Computed values

Calculations on HfSi5C4Ge2 [Pmm2] (+1.6% biaxial strain parallel to (100)) with PET-MAD-S 1.6 (machine-learned potential) yield a volume per atom of 14.5 Å³/atom.
With r²SCAN+D3(BJ), we obtain for NbSnS2Se2 [P3m1] a volume per atom of 22.6 Å³/atom.
As measured, unstrained InAs (F-43m) has a volume of 27.79 Å³/atom (diffraction). Calculations on zinc-blende InAs [F-43m] (+0.75% uniaxial strain along [111]) with GGA-PBEsol yield a volume per atom of 28.4 Å³/atom.
Calculations on chalcopyrite MgSiN2 [I-42d] (under 2.5 GPa) with SevenNet-l3i5 (machine-learned potential) yield a volume per atom of 10.7 Å³/atom.
Calculations on Li4FeCo3O8 [R-3m] with GGA-PBE yield a volume per atom of 8.2 Å³/atom.
Calculations on SrCaHf2O6 [P4/mmm] with GGA-PBEsol yield a volume per atom of 13.6 Å³/atom.
Calculations on LiMo3Te6 [P-3m1] with PBE+D3(BJ) yield a volume per atom of 22.8 Å³/atom.
Calculations on Fe2Cu2InAl [P-6m2] (under 5 GPa) with PET-OMat-S (machine-learned potential) yield a volume per atom of 13.4 Å³/atom.
Calculations on HfNiGe5 [P4/mmm] with GGA-PBEsol yield a volume per atom of 17.0 Å³/atom.
Calculations on pyrochlore Bi2Ru2O7 (-0.5% biaxial strain parallel to (110)) with DFT-LDA yield a volume per atom of 11.8 Å³/atom.
With WC, we obtain for ordered W0.5Mo0.5N [P-3m1] (+0.8% biaxial strain parallel to (10-10)) a volume per atom of 10.1 Å³/atom.
With PET-OMAD-S (machine-learned potential), we obtain for Si2As3PO14 [P1] (+1% biaxial strain parallel to (001)) a volume per atom of 10.7 Å³/atom.
Calculations on Sr2TiSnO6 [I4/m] (+1.2% biaxial strain parallel to (001)) with rigid-ion Morse (force field) (remark: doubtful) yield a volume per atom of 12.9 Å³/atom.
With PET-OMAD-S (machine-learned potential), we obtain for AgBSi [P63/mmc] (under 5 GPa) a volume per atom of 13.3 Å³/atom.
With GGA-PBEsol, we obtain for CoNi3GeSi3 [Pm] a volume per atom of 12.0 Å³/atom.
Experimentally, unstrained MgCo6Ge6 (P6/mmm) has a volume of 13.27 Å³/atom (diffraction). With GGA-PBEsol, we obtain for MgCo6Ge6 [P6/mmm] (+1.5% biaxial strain in the (0001) plane) a volume per atom of 13.0 Å³/atom.
With GGA-PBE, we obtain for ZrSnS2Se2 [C2] (uniaxially strained by +1.5% along [010]) a volume per atom of 33.1 Å³/atom.
With PBE+U, we obtain for ZnInMnO4 [Imma] a volume per atom of 12.3 Å³/atom.
With r²SCAN, we obtain for HfRhGe [P-62m] (under 2 GPa) a volume per atom of 16.1 Å³/atom.
Measurements on unstrained Al (Fm-3m) find a volume of 16.60 Å³/atom (diffraction). Calculations on hcp Al (-0.8% biaxial strain parallel to (0001)) with GGA-PBE yield a volume per atom of 16.4 Å³/atom.
When MgGd2Ge2 (P4/mbm) is measured, the volume is 22.77 Å³/atom (diffraction). Calculations on MgGd2Ge2 [P4/mbm] with GGA-PBE yield a volume per atom of 23.2 Å³/atom.
With GGA-PBE, we obtain for LuCoC2 [Amm2] a volume per atom of 11.5 Å³/atom.
Calculations on Cu2InAlO4 [P-6m2] (under 2 GPa) with MACE-MPA-0 (machine-learned potential) yield a volume per atom of 12.1 Å³/atom.
Calculations on ordered Bi2Se1.5Te1.5 [Pm] (+0.5% biaxial strain parallel to (001)) with PBE+D3(BJ) yield a volume per atom of 30.7 Å³/atom.
With WC, we obtain for β-Ge3N4 [P63/m] a volume per atom of 12.7 Å³/atom.
With SevenNet-0+D3(BJ) (machine-learned potential), we obtain for Li2GaAlO4 [C2221] (+1% biaxial strain in the (001) plane) a volume per atom of 11.0 Å³/atom.
With PET-OMat-S+D3(BJ) (machine-learned potential), we obtain for K4PbCS [R3m] a volume per atom of 34.9 Å³/atom.
Calculations on HfTaCSi [R3m] with GGA-PBE yield a volume per atom of 14.9 Å³/atom.
With GGA-PBEsol, we obtain for InGaSb2 [Cm] (-2.4% biaxial strain in the (100) plane) a volume per atom of 30.4 Å³/atom.
With PBE+D3(BJ), we obtain for SnMgO2 [P4mm] a volume per atom of 17.1 Å³/atom.
With vdW-DF-cx, we obtain for TaSnPtS6 [P3m1] (under 1 GPa) a volume per atom of 19.6 Å³/atom.
With GGA-PBEsol, we obtain for Hf2GeSiS2 [P-4m2] a volume per atom of 16.5 Å³/atom.